{"compound": "PtHf2S5", "space_group": "Pm", "method": "r2SCAN+rVV10", "volume per atom [Å³/atom]": 21.4}
{"compound": "LaAu2InO4", "space_group": "Cmcm", "method": "DFT (r2SCAN)", "volume per atom [Å³/atom]": 16.8}
{"compound": "Ti2NbAl2", "space_group": "Immm", "method": "DFT (r2SCAN)", "E_f [eV per atom]": -0.34}
{"compound": "MgHfF6", "space_group": "Fm-3m", "method": "DFT (r2SCAN)", "bulk modulus B [GPa]": 83}
{"compound": "trigonal Cs3Sb2Br9", "space_group": "P-3m1", "experimental value": "optical gap 2.3 eV (powder)", "method": "hybrid DFT (HSE06)", "computed smallest direct band-gap energy Eg,dir [eV]": 2.59, "crystal density [g cm⁻³]": 4.03}
{"compound": "α-PbO2-type CaCl2", "system": "(221) surface plane", "method": "DFT (r2SCAN)", "specific surface energy [J m-2]": 0.32}
{"compound": "Ca3LaNi2Co2N4", "space_group": "Cmm2", "method": "DFT (r2SCAN)", "crystal density [g cm⁻³]": 4.98, "E_hull (compound itself excluded from the hull) [meV per atom]": 29, "energy of cohesion [eV per atom]": 4.79, "Fermi-level density of states [per eV per atom]": 0.20}
{"compound": "MnFeCo2Al4", "space_group": "Imm2", "method": "DFT (r2SCAN)", "spin-spiral energy gain over the lowest collinear state [meV per magnetic atom]": 0.0, "spin-spiral twist rate q [° per nm]": 0, "spin-spiral turn angle between the closest neighbors that turn, measured from collinear alignment [°]": 0.00, "portion of the energy cost of twisting the magnetic order offset by frustrated couplings [%]": 5}
{"compound": "Bi2IrO7", "space_group": "P2_1/c", "method": "r2SCAN+rVV10", "computed band gap [eV]": 0.00}
{"compound": "ordered Mg0.5Hg0.25Cd0.25Te", "space_group": "I-4", "system": "(110) surface plane", "method": "r2SCAN+rVV10", "specific surface energy [J m-2]": 0.39}
{"compound": "CaPbTe2", "space_group": "R-3m", "system": "non-spin-polarized", "method": "r2SCAN+rVV10", "computed band gap [eV]": 1.87}
{"compound": "KAlBi", "space_group": "C2/c", "method": "DFT (r2SCAN)", "net magnetic moment μ [μB per atom]": 0.00}
{"compound": "SiP2N4S", "space_group": "P21", "method": "r2SCAN+rVV10", "crystal density [g cm⁻³]": 2.89, "E_hull (compound itself excluded from the hull) [meV per atom]": 75, "energy of cohesion [eV per atom]": 4.87}
{"compound": "ZnMnCrTe3", "space_group": "P3m1", "method": "r2SCAN+rVV10", "crystal density [g cm⁻³]": 6.13, "E_hull (compound itself excluded from the hull) [meV per atom]": 41, "energy of cohesion [eV per atom]": 3.19, "Fermi-level density of states [per eV per atom]": 0.15}
{"compound": "LiAgFeNbO5", "space_group": "C2", "method": "DFT (r2SCAN)", "spin-spiral energy gain over the lowest collinear state [meV per magnetic atom]": 10.3, "spin-spiral twist rate q [° per nm]": 261, "real-space periodicity of the spiral magnetic order [angstrom]": 14, "spin-spiral turn angle between the closest neighbors that turn, measured from collinear alignment [°]": 56}
{"compound": "CuWF8", "space_group": "P2_1", "method": "r2SCAN+rVV10", "maximum local magnetic moment [μB]": 0.74, "spontaneous magnetization [T]": 0.00, "magnetic energy difference ΔE = E_other − EFM (lowest-energy other order) [meV per magnetic atom]": -29}
{"compound": "MgSnO", "space_group": "C2/m", "method": "r2SCAN+rVV10", "crystal density [g cm⁻³]": 5.67, "E_hull (compound itself excluded from the hull) [meV per atom]": 76, "energy of cohesion [eV per atom]": 4.65, "Fermi-level density of states [per eV per atom]": 0.18}
{"compound": "VCu3P2", "space_group": "P4/nmm", "method": "r2SCAN+rVV10", "net magnetic moment μ [μB per atom]": 0.00}
{"compound": "InOsO4", "space_group": "I4_1md", "method": "hybrid DFT (HSE06)", "computed band gap [eV]": 1.68}
{"compound": "NiGaTe2", "space_group": "I-42d", "method": "r2SCAN+rVV10", "crystal density [g cm⁻³]": 6.20, "E_hull (compound itself excluded from the hull) [meV per atom]": 114, "energy of cohesion [eV per atom]": 3.46, "Fermi-level density of states [per eV per atom]": 0.55}
{"compound": "BaLa5Ir3", "space_group": "P2_1/m", "method": "DFT (r2SCAN)", "remark": "the magnetic order is undecided", "maximum local magnetic moment [μB]": 0.17, "spontaneous magnetization [T]": 0.00, "absolute spin polarisation at the Fermi level [%]": 0.00, "magnetic energy difference ΔE = E_other − EFM (lowest-energy other order) [meV per magnetic atom]": -3}
{"compound": "Sc3Se3S", "space_group": "Cm", "method": "r2SCAN+rVV10", "E_f [eV per atom]": -2.04}
{"compound": "Ca2HfRuO6", "space_group": "Cc", "system": "(221) surface", "method": "DFT (r2SCAN)", "specific surface energy [J m-2]": 1.48}
{"compound": "CrFe7Be15Si", "space_group": "R3m", "method": "DFT (r2SCAN)", "bulk modulus B [GPa]": 156}
{"compound": "FeF4", "space_group": "Fdd2", "method": "r2SCAN+U", "net magnetic moment μ [μB per atom]": 0.00}
{"compound": "Ag2TaSbO6", "space_group": "Pmn21", "method": "r2SCAN+rVV10", "E_f [eV per atom]": -1.71}
{"compound": "Li2V(PO4)F2", "space_group": "P2_1/m", "system": "element: Li", "method": "r2SCAN+U", "average binding energy per Li atom [eV]": 4.02, "average voltage for full Li extraction [V]": 4.02, "ΔV/V0 on Li insertion (V0 = volume of the Li-free host) [%]": 8.9, "energy of the fully Li-extracted structure relative to competing phases [meV per atom]": 46, "theoretical gravimetric energy density (Li-ion cathode) [Wh/kg]": 1089}
{"compound": "YSc2Ge", "space_group": "P4/mmm", "method": "DFT (r2SCAN)", "E_f [eV per atom]": -0.60}
{"compound": "Au5SbS4", "space_group": "P1", "method": "r2SCAN+rVV10", "computed band gap [eV]": 0.96}
{"compound": "Mn2GaGe", "space_group": "I4/mmm", "system": "(312) surface", "method": "DFT (r2SCAN)", "work function Φ [eV]": 4.31}
{"compound": "Cs(N2O3)(NO3)", "space_group": "P1", "method": "derived from G0W0 from HSE06", "G0W0 correction to the HSE06 band gap [eV]": 2.47}
{"compound": "Na2HgSn", "space_group": "Cmcm", "system": "(001) surface", "method": "r2SCAN+rVV10", "specific surface energy [J m-2]": 0.55}